Simulation summary

With DD-r²SCANH, we obtain for beta-trilithium phosphate a theoretical E_gap of 10.64 eV. Experimentally, Li3PO4 (γ, Pnma) has a band gap of 8.0 eV (single crystal).

Calculations on OPb3Zr5 in P63/mcm, hexagonal with PBEsol yield a heat of formation of -0.86 eV atom⁻¹.

With r²SCAN, we obtain for SbScZr in I4/mmm, tetragonal a net magnetization of 0.00 Bohr magnetons per atom.

Calculations on Ba2O6TaTl in I4/m, tetragonal with r²SCANh yield a heat of formation of -2.68 eV atom⁻¹.

Calculations on Na3RhF6 in Fddd with r²SCAN yield a mean atomic volume of 13.3 Å³/atom.

Calculations on CoF6Ni in P-1, triclinic with r²SCAN+U yield a largest site-resolved magnetic moment of 3.09 μ_B, a magnetisation μ_0M of 0.13 T and a ferromagnetic stabilization energy relative to the lowest competing magnetic order of -69 meV per magnetic atom.

With HSE06, we obtain for MnO4Pt in P1, triclinic a theoretical minimum direct band gap of 2.22 eV.

With r²SCAN, we obtain for Mn3As2 in Pmc21 a net magnetization of 0.00 Bohr magnetons per atom. Measurements on Mn3As2 (C2/m) find a net moment of 0.198 μB/atom (in a field of 10 kOe, at a low temperature, by magnetometry, on a powder).

Calculations on LuZrAs in P4/nmm with PBE yield a mass per unit volume of 8.78 g/cm3, an energy of cohesion of 5.37 eV atom⁻¹ and a density of states at the Fermi level of 0.95 per eV per atom.

With HSE06, we obtain for O6SrTiW in F-43m, cubic a theoretical minimum direct band gap of 2.54 eV.

With r²SCAN+rVV10, we obtain for GeS4Sr2 in P21, monoclinic a heat of formation of -1.66 eV atom⁻¹.

Calculations on Rh3Si5Y2 in C2/c, monoclinic with r²SCAN yield a theoretical E_gap of 0.00 eV. As measured, Rh3Si5Y2 (Ibam) has a band gap of 0 eV (a metal, no gap).

With r²SCAN, we obtain for BaMnSbAs in P4/nmm a largest site-resolved magnetic moment of 4.06 μ_B, a magnetisation μ_0M of 0.00 T, a magnitude of the spin polarisation P at the Fermi energy of 0.0 % and a ferromagnetic stabilization energy relative to the lowest competing magnetic order of -352 meV per magnetic atom.

With r²SCAN+D4, we obtain for AuFHg2Se2 in C2, monoclinic a theoretical E_gap of 1.99 eV.

With r²SCAN, we obtain for LaPd6Y in P63/mmc, hexagonal a heat of formation of -0.82 eV atom⁻¹.

Calculations on BaClO2Sb in Cmcm, orthorhombic with rev-vdW-DF2 yield a mass per unit volume of 5.20 g/cm3 and a ΔE vs. competing phases of -63 meV per atom.

With r²SCAN, we obtain for CoCrInS4 in Imma, orthorhombic a net magnetization of 0.00 Bohr magnetons per atom.

Calculations on KO6RuW in Pmmm, orthorhombic with r²SCAN yield a net magnetization of 0.00 Bohr magnetons per atom.

Calculations on RbScF4 in P4/mbm with r²SCAN yield an ε_∞ (r2SCAN) of 2.17.

With r²SCAN, we obtain for Hf3Se in R3m, rhombohedral a mean atomic volume of 21.3 Å³/atom.

With HSE06 with spin-orbit coupling, we obtain for AgSTl in Pnma, orthorhombic a difference between the direct and fundamental band gaps (HSE06+SOC) of 0.00 eV and a SOC-induced band gap narrowing (HSE06) of 0.11 eV.

Calculations on BaGe2S5 in P31m, trigonal with r²SCANh yield a heat of formation of -0.97 eV atom⁻¹.

With PBE, we obtain for Ce2IrOs3 in P63/mmc, hexagonal a net magnetization of 0.00 Bohr magnetons per atom.

Calculations on stolzite (lead(II) tungstate) with r²SCAN+rVV10 yield a heat of formation of -2.11 eV atom⁻¹. As measured, PbWO4 (I41/a) has a formation enthalpy of -1122 kJ/mol (298 K).